DFT results

Task: estimate the vdW-DF3-opt2 result for ScOs₂ in #194.
Answer: unit-cell parameter a 5.190 Å and length of lattice vector c 8.479 Å
Measurements on it find a = 5.179, c = 8.484 Å (C14).

Task: estimate the vdW-DF2 result for monoclinic CuF2 in P21/c.
Answer: unit-cell parameter a 3.467 Å, unit-cell parameter b 4.674 Å, length of lattice vector c 5.445 Å and lattice angle β 120.10 deg
As measured, it has a = 3.302, b = 4.56, c = 5.352 Å (295 K, powder X-ray diffraction, on the paper's own axes).

Task: estimate the r2SCAN+rVV10 result for demicheleite-(Cl) (bismuth sulfochloride).
Answer: unit-cell parameter a 7.815 Å, unit-cell parameter b 3.990 Å and length of lattice vector c 9.898 Å
Measurements on it find a = 7.75, b = 3.994, c = 9.976 Å (powder X-ray diffraction, on the paper's own axes).

Task: estimate the MS2 result for Mn3B4 in Immm.
Answer: unit-cell parameter a 2.929 Å, unit-cell parameter b 2.988 Å and length of lattice vector c 12.785 Å
As measured, it has a = 2.96, b = 3.032, c = 12.86 Å (diffraction, on the paper's own axes).

Task: estimate the MS2 result for monazite neodymium phosphate.
Answer: unit-cell parameter a 6.367 Å, unit-cell parameter b 6.965 Å, length of lattice vector c 8.113 Å and lattice angle β 125.90 deg
When NdPO4 (P21/c) is measured, b = 6.956 Å (powder X-ray diffraction, on the paper's own axes).

Q: What does r2SCAN+rVV10 give for tolbachite (CuCl2) in C2/m?
A: The unit-cell parameter a is 6.756 Å, the unit-cell parameter b is 3.289 Å, the length of lattice vector c is 6.544 Å and the lattice angle β is 118.97 deg.
In experiments on CuCl2 (C2/m), a = 6.904, b = 3.3, c = 6.824 Å (298 K, powder X-ray diffraction, on the paper's own axes).

Task: estimate the r2SCAN result for LaCuOS in P4/nmm.
Answer: unit-cell parameter a 3.989 Å and length of lattice vector c 8.545 Å
Experiment gives LaCuOS (P4/nmm) a = 3.999, c = 8.522 Å (polycrystal, X-ray diffraction).

Q: What does PBEsol give for BeI₂ (beryllium iodide) in #142?
A: The unit-cell parameter a is 12.415 Å and the length of lattice vector c is 21.068 Å.
Measurements on BeI2 (I41/acd) find a = 12.19, c = 21.325 Å (diffraction).

Task: estimate the r2SCAN result for chalcopyrite copper indium telluride.
Answer: unit-cell parameter a 6.249 Å and length of lattice vector c 12.477 Å
Measurements on CuInTe2 (I-42d) find a = 6.17 Å (chalcopyrite, 300 K).

Q: What does AM05 give for Ba2GaSe4 in P21/c?
A: The unit-cell parameter a is 13.192 Å, the unit-cell parameter b is 6.440 Å, the length of lattice vector c is 20.627 Å and the lattice angle β is 104.14 deg.
Experiment gives it a = 13.239, b = 6.431, c = 20.643 Å (single crystal, single-crystal X-ray diffraction, on the paper's own axes).

Task: estimate the r2SCAN+D4 result for SnP2S6 in R3.
Answer: unit-cell parameter a 6.023 Å and length of lattice vector c 19.607 Å
As measured, it has a = 5.999, c = 19.424 Å (layered rhombohedral R3, hexagonal setting).

Task: estimate the HSEsol result for NaH₃Se₂O₆ (sodium trihydrogen selenite) in #14.
Answer: unit-cell parameter a 5.755 Å, unit-cell parameter b 4.798 Å, length of lattice vector c 11.516 Å and lattice angle β 118.05 deg

Task: estimate the r2SCAN+rVV10 result for Na2Ti2As2O in I4/mmm.
Answer: unit-cell parameter a 4.055 Å and length of lattice vector c 15.121 Å
As measured, it has a = 4.07, c = 15.288 Å (anti-K2NiF4 type).

Q: What does vdW-DF-cx give for TlSe-type thallium indium diselenide?
A: The unit-cell parameter a is 7.984 Å and the length of lattice vector c is 6.850 Å.
Experimentally, it has a = 8.084, c = 6.844 Å (TlSe type, 298 K, X-ray powder diffraction).

Task: estimate the LAK result for C40 vanadium disilicide in #181.
Answer: unit-cell parameter a 4.549 Å and length of lattice vector c 6.352 Å
In experiments on it, a = 4.562 Å (hexagonal).

Task: estimate the r2SCAN result for SiI₄ (silicon tetraiodide) in #205.
Answer: unit-cell parameter a 12.306 Å
In the lab, it shows a = 12.01 Å (cubic).

Task: estimate the rev-vdW-DF2 result for USi2 in I41/amd.
Answer: unit-cell parameter a 3.890 Å and length of lattice vector c 14.173 Å
Experiment gives it a = 3.922, c = 14.154 Å.

Q: What does B3LYP give for B2 rhodium aluminide in #221?
A: The unit-cell parameter a is 3.001 Å.
As measured, it has a = 2.98 Å (CsCl type).

Q: What does MS2 give for B20 iron monosilicide?
A: The unit-cell parameter a is 4.399 Å.
As measured, it has a = 4.489 Å (B20, 298 K).

Task: estimate the MS2 result for Nb3Au in Pm-3n.
Answer: unit-cell parameter a 5.190 Å
In the lab, it shows a = 5.215 Å (diffraction).

Task: estimate the HSE06+D3 result for CaCuP₂O₇ in #14.
Answer: unit-cell parameter a 5.182 Å, unit-cell parameter b 8.003 Å, length of lattice vector c 13.161 Å and lattice angle β 111.87 deg

Q: What does r2SCAN+D3 give for C14 Laves phase NbFe2 in P63/mmc?
A: The unit-cell parameter a is 4.864 Å and the length of lattice vector c is 7.914 Å.
Experimentally, NbFe2 (P63/mmc) has a = 4.82, c = 7.87 Å (Laves, phase within Nd-Fe-B magnet alloy).

Task: estimate the r2SCAN0 result for Co2MnSn in Fm-3m.
Answer: unit-cell parameter a 6.229 Å
As measured, it has a = 5.989 Å (L2_1 (Heusler)).

Q: What does revTPSS give for sillenite-type Bi₁₂TiO₂₀?
A: The unit-cell parameter a is 10.168 Å.
In experiments on it, a = 10.176 Å (γ, bcc sillenite).

Task: estimate the optB86b-vdW result for C14 HfMn2 in P63/mmc.
Answer: unit-cell parameter a 4.856 Å and length of lattice vector c 8.076 Å
Experimentally, it has a = 4.995, c = 8.213 Å (MgZn2 type, X-ray powder diffraction).

Q: What does rev-vdW-DF2 give for tetragonal strontium molybdate?
A: The unit-cell parameter a is 5.412 Å and the length of lattice vector c is 12.014 Å.
When it is measured, a = 5.395, c = 12.026 Å (diffraction).

Q: What does vdW-DF2 give for CrB-type NbB in Cmcm?
A: The unit-cell parameter a is 3.362 Å, the unit-cell parameter b is 8.904 Å and the length of lattice vector c is 3.199 Å.
In the lab, it shows a = 3.296, b = 8.722, c = 3.165 Å (polycrystal, 295 K, powder X-ray diffraction, on the paper's own axes).

Q: What does AM05 give for Mg₃Al₂Si₃O₁₂ garnet?
A: The unit-cell parameter a is 11.492 Å.
In experiments on it, a = 11.53 Å (pyrope garnet).

Q: What does HSE06 give for CeRu₄Sb₁₂ in #204?
A: The unit-cell parameter a is 9.268 Å.
Experiment gives it a = 9.266 Å (filled skutterudite).

Task: estimate the vdW-DF-cx result for alpha-lanthanum dicarbide.
Answer: unit-cell parameter a 3.897 Å and length of lattice vector c 6.547 Å
As measured, LaC2 (I4/mmm) has a = 3.935, c = 6.571 Å (α, tetragonal CaC2 type).

Task: estimate the PBEsol result for LaPt in Cmcm.
Answer: unit-cell parameter a 3.937 Å, unit-cell parameter b 10.983 Å and length of lattice vector c 4.499 Å
In the lab, LaPt (Cmcm) shows a = 3.974, b = 11.037, c = 4.558 Å (on the paper's own axes).

Task: estimate the PBE result for GdIr₂ in #227.
Answer: unit-cell parameter a 7.610 Å
Experiment gives it a = 7.55 Å (diffraction).